Simulation summary

La<sub>2</sub>W<sub>2</sub>C<sub>3</sub> [C2/m, No. 12] / GGA-PBEsol / formation energy from the elements: -0.21 eV/atom
Mg<sub>3</sub>Cu<sub>2</sub>Pb<sub>2</sub>P<sub>4</sub> [P-3m1, No. 164] / HSE (remark: doubtful: it includes the strain energy of another functional's geometry) / formation energy from the elements: -0.34 eV/atom
Ni2CuSn2 [P3m1] / PET-OMat-S (machine-learned potential) (remark: without LO-TO splitting) / highest optical phonon frequency at Γ: 253 1/cm
WRuCo4 [F-43m] / r²SCAN (remark: doubtful) / formation energy from the elements: 0.04 eV/atom
MoIr8 [I4/mmm] / SevenNet-0 (machine-learned potential) / formation energy from the elements: -0.14 eV/atom
Sn<sub>3</sub>S<sub>4</sub>Te<sub>2</sub> [P-3m1, No. 164] / r2SCAN+rVV10 / volume per atom: 26.1 Å^3/atom
TiAg8 [I4/mmm] / vdW-DF-cx / DOS within ~0.2 eV of E<sub>F</sub>: 0.693 states/eV per atom / spin polarisation in the vicinity of the Fermi level: 23.07 % / maximum site-projected spin moment: 0.880 μ_B
Sn4Pb2STe5 [P3m1] / GGA-PBEsol / volume per atom: 30.5 Å^3/atom
Ba<sub>4</sub>HgPb<sub>2</sub> [R-3m, No. 166] / GGA-PBEsol / lowest zone-center optical phonon frequency (negative if imaginary): 31.02 1/cm
InGa5Te3Se3 [Cm], -0.5% biaxial strain in the (001) plane / rev-vdW-DF2 / volume per atom: 28.4 Å^3/atom
HfIr [P4/mmm, No. 123] / DFT-LDA / elastic stiffness coefficient c<sub>13</sub>: 204.8 GPa / elastic stiffness coefficient c<sub>33</sub>: 357.5 GPa / elastic stiffness coefficient c<sub>44</sub>: 73.14 GPa / ν<sub>VRH</sub>: 0.367 / speed of sound (longitudinal, polycrystalline): 4.211 km s⁻¹ / v<sub>t</sub> (polycrystal): 1.927 km s⁻¹
W2CoPtNi2 [P4mm] / HSE (remark: doubtful) / formation energy from the elements: 0.06 eV/atom
SrCa3Cu4 [P3m1] / MS-PBEl / formation energy from the elements: -0.09 eV/atom
Ni3Ti-type TiPt<sub>3</sub>, +2% biaxial strain in the (0001) plane / r²SCAN / volume per atom: 15.5 Å^3/atom [lab value: unstrained TiPt3 (P-3m1): volume = 14.61 Å³/atom (diffraction)]
Fe<sub>2</sub>PdPtTe<sub>8</sub> [C2/m, No. 12], -1% biaxial strain in the (001) plane / PBEsol+DMFT / long-time d-shell moment in the paramagnet (maximum over sites): 0.820 μ_B / largest instantaneous d-shell magnetic moment: 1.787 μ_B / QP mass enhancement: 1.641
NbS<sub>2</sub>, two-dimensional crystal, +1% uniaxial strain in its plane, at right angles to a shortest lattice vector / GFN1-xTB (tight binding) / DOS within ~0.2 eV of E<sub>F</sub>: 1.189 states/eV per atom / strain-induced change in total energy: 0.511 meV/atom / σ<sub>2D</sub> (uniaxial, tensile positive): 0.395 N/m
C<sub>12</sub>H<sub>20</sub>CoN<sub>2</sub>O<sub>12</sub> [C2/m, No. 12] / rVV10 / lowest zone-center optical phonon frequency (negative if imaginary): -336.0 1/cm
CaCdPH [R-3m, No. 166] / HSE / computed direct band gap: 2.587 eV / directionally averaged hole effective mass (harmonic mean): 0.284 mₑ
PtRhNiAl<sub>3</sub> [P4mm, No. 99] / HISS (remark: doubtful: it includes the strain energy of another functional's geometry) / ΔE relative to the I4/mmm configuration: 7.212 meV/atom
MgCN<sub>2</sub> [R-3m, No. 166], -2% uniaxial strain along [0001] / TM / computed E<sub>gap</sub>: 3.99 eV
CoPd2PtTe6 [R-3], at 1.5 GPa / MACE-MPA-0 (machine-learned potential) / volume per atom: 23.2 Å^3/atom
Ca<sub>2</sub>Co<sub>3</sub>Au [R-3m, No. 166] / DFT-LDA / total magnetic moment per atom: 0.55 μB per atom
Nb<sub>5</sub>Ag<sub>3</sub> [Cmm2, No. 35] / r²SCAN / formation energy from the elements: 0.11 eV/atom
Y<sub>4</sub>SnPTe<sub>2</sub> [P2/m, No. 10] / DFT-LDA / formation energy from the elements: -1.42 eV/atom